Computed values

When a thin film exposing the (10-10) face of intermetallic LaRhGa (slab thickness of about 12 Å, surface indexed in the ordered cell) is calculated with HSE06, the density of states within about 0.2 eV of the Fermi energy is 0.589 states/eV per atom.
When the Sc2CSe(11-20) surface [R3m, no. 160] (t_film = 5.6 Å) is calculated with PBEsol, the electron affinity (EA) is 2.8 eV.
We ran LDA on In2Al3PAs4 [P1, no. 1] and found that its calculated largest spacing between adjacent energy levels near the Fermi level is 0.857 eV and its calculated occupied-unoccupied gap is 0.857 eV.
We ran PET-OMat-S (machine-learned potential) on the (100) facet of uranium platinum germanide UPtGe [Imm2, no. 44] (t_film = 6.5 Å) and found that its surface energy is 1.3 J/m^2.
We ran r2SCAN on the titanium copper oxide Ti3Cu3O [Fd-3m, no. 227] and found that its lattice parameter along the a axis is 11.15 Å. In the lab, it shows a = 11.24 Å (diffraction).
When Sr2Ca2MgZn3 [Fmmm] is calculated with PBEsol, the heat of formation is -0.1 eV per atom.
When a thin film exposing the (0001) face of scandium tin oxide Sc6Sn2O (approximately 10 Å thick, indexed in the ordered unit cell, with Y on the outermost Sc sites) is calculated with MS-PBEl, the density of states within about 0.2 eV of the Fermi energy is 1.165 states/eV per atom.
When the intermetallic Fe2Pt(001) surface [I41/amd, no. 141] (t_film = 11.3 Å) is calculated with EV93, the workfunction is 4.2 eV.
We ran PBEsol on CsKNa2Mg4Bi4 [I4mm] and found that its transverse wave speed c_T in a polycrystalline solid is 1.392 km/s and its Θ_D (elastic) is 143.4 K.
When manganese incorporated on the lithium sublattice (site 2 of 2) in cesium lithium gallium oxide Cs2Li3GaO4 [Ibam, no. 72] (on 1 of 12 sublattice sites) is calculated with vdW-DF-cx (remark: doubtful: the moment doesn't fit the electron count, so bands are partly filled on this k-mesh), the net spin magnetic moment per cell is 4.111 μB and the maximum atom-resolved spin moment is 3.812 μB.
When tin incorporated on the arsenic sublattice in Zn3AsCl3 [Pm, no. 6] (on 1 of 4 sublattice sites) is calculated with PBEsol, the calculated largest spacing between adjacent energy levels near the Fermi level is 0.713 eV and the calculated occupied-unoccupied gap is 0.000 eV.
When the (001) surface of HfB12 [Fm-3m] (7.3 Å film) is calculated with HSE06, the workfunction is 5.5 eV.
We ran r2SCAN+D3(BJ) on lead incorporated on the indium sublattice in indium gallium sulfide InGa5S6 [P3m1, no. 156] (on 1 of 4 sublattice sites) (remark: doubtful: the moment doesn't fit the electron count, so bands are partly filled on this k-mesh) and found that its net spin magnetic moment per cell is 0.778 μB and its maximum atom-resolved spin moment is 0.154 μB.
When a neutral missing fluorine atom in KGeF2Cl [P21/m, no. 11] (40-atom supercell, referenced to the pure elements) is calculated with r2SCAN, the formation energy E_f is 5.0 eV.
When yttrium incorporated on the scandium sublattice in lutetium scandium aluminum oxide Lu2ScAlO6 [C2/m, no. 12] (on 1 of 4 sublattice sites) is calculated with HSE06, the substitutional energy is 1.1 eV.
When the (001) facet of indium aluminum antimonide In2AlSb3 [Pmmn, no. 59] (t_film = 10.5 Å) is calculated with HSE06, the density of states within about 0.2 eV of the Fermi energy is 0.311 states/eV per atom.